At the DFT (r2SCAN) level, Cu2Zn3Ga3 in R32 shows a bulk modulus of 100 GPa. At the DFT (PBEsol) level, Sn5Pb3Si2 in Imm2 (-1.5% biaxial strain in the (010) plane) shows a DOS within ~0.2 eV of EF of 0.161 states/eV per atom, a total energy per atom referenced to zero strain of 2.999 meV/atom and a ⟨σ∥⟩ (tension positive) of -1.003 GPa. At the OFR2 level, Hf3Ta3Si4 in Amm2 (+2% uniaxial strain along [100], other dimensions held) shows a DOS within ~0.2 eV of EF of 0.304 states/eV per atom. According to v2-sregTM, YZrSbO6 in P-31m has an effective mass of electrons of 0.56 mₑ. According to vdW-DF-cx, OsNi6Cu in P4/mmm has a DOS within ~0.2 eV of EF of 1.249 states/eV per atom. According to DFT (r2SCAN), Rb2ZnSnTe4 in I-42m (-1% uniaxial strain along [001]) has a volume per atom of 35.8 A^3/atom. At the DFT (PBEsol) level, Ca2AuC in Cmcm shows a ΔEf of 0.08 eV atom⁻¹. At the CHGNet 0.3.0+D3(BJ) (machine-learned potential) level, AgGaP2Se6 in P-31c (-0.5% biaxial strain in the (0001) plane) shows a volume per atom of 21.7 A^3/atom. Measurements on unstrained AgGaP2Se6 (P-31c) find a volume of 23.44 Å³/atom (diffraction). At the mBEEF level, SnC6Si in Amm2 (+1% uniaxial strain along [010]) shows a RI at 193 nm of 1.032 and an extinction coefficient k at 193 nm of 0.918. At the PET-OMat-S (machine-learned potential) level, C4H12Cl2CoN20 in P4nc (at 16 GPa) shows a lowest zone-centre optic mode frequency (negative when imaginary) of 84.26 cm^-1. According to DFT-LDA, CuAu-type copper gallium sulfide has a ΔEf of -0.69 eV atom⁻¹. At the MACE-MPA-0 (machine-learned potential) level, ScIn3AlN5 in Imm2 (+2% biaxial strain in the (001) plane) shows a volume per atom of 14.7 A^3/atom. At the SevenNet-0+D3(BJ) (machine-learned potential) level, SrLa2Te2F4 in I4/mmm shows a lowest zone-centre optic mode frequency (negative when imaginary) of 52.78 cm^-1. According to r2SCAN+rVV10, Cs2RbCrF6 in Fm-3m has a volume per atom of 18.8 A^3/atom. According to rSCAN, Ag4CuAl5 in P4/mmm has a theoretical band gap Eg of 0.00 eV. According to mBEEF, CeIrAl4Ge2 in P4/mmm (remark: doubtful: the average over energy may be far from the value at the Fermi level itself, and can even change the other way) has a DOS within ~0.2 eV of EF of 0.724 states/eV per atom. At the hybrid DFT (HSE06) level, Ba2Bi2O5 in Ima2 (-1.5% biaxial strain in the (001) plane) (remark: doubtful: two programs disagree under PBEsol) shows a first-shell Bi bond distance (max.) of 2.660 Å. At the hybrid DFT (HSE06) level, TlTaF8 in Amm2 shows a ΔEf of -2.69 eV atom⁻¹. According to PET-MAD-S 1.6 (machine-learned potential), Y3RuZn3Ge2 in P-62m has a lowest zone-centre optic mode frequency (negative when imaginary) of 100.4 cm^-1. At the LDA+U level, C5FeS5 in C2/c shows a volume per atom of 18.5 A^3/atom. At the hybrid DFT (HSE06) level, manganese niobate in P42/mnm shows a theoretical band gap Eg of 2.30 eV. At the TM level, VNi3Si2 in P-6m2 shows a DOS within ~0.2 eV of EF of 0.743 states/eV per atom. At the rev-vdW-DF2 level, Na2PdBr6 in R-3 (on the lattice of Na2PdCl6) shows a mean nearest-neighbour distance of 2.549 Å and a d_avg (Br site to first-shell neighbours) of 2.482 Å. At the DFT (PBEsol) level, Y4AuCd in P4/mmm shows a ΔEf of -0.37 eV atom⁻¹.